Benchmark for U2Pd2In (P4/mbm)

Lattice constant a. Calculations give 7.463 Å with PBEsol. In the lab it is 7.637 Å (tetragonal U3Si2-type, single crystal, diffraction).

Lattice constant c. Calculations give 3.771 Å with PBEsol. In the lab it is 3.752 Å (tetragonal U3Si2-type, single crystal, diffraction).

Band gap. Calculations give 0.00 eV with OFR2, 0.00 eV with r²SCAN, 0.00 eV with SOGGA, 0.00 eV with PBEsol+SOC and 0.00 eV with PBEsol. Experiment gives 0 eV (a metal, no gap).